Calculated properties

Q: What does GGA-PBEsol give for zinc blende Si0.5Ge0.5 (-1% uniaxial strain along [111]) (remark: without LO-TO splitting)?
A: The top optical phonon is 415 cm⁻¹.
Experimentally, Si0.5Ge0.5 (diamond-type random alloy, Fd-3m) has a highest zone-centre phonon of 490 cm⁻¹ (film, 300 K, Raman scattering).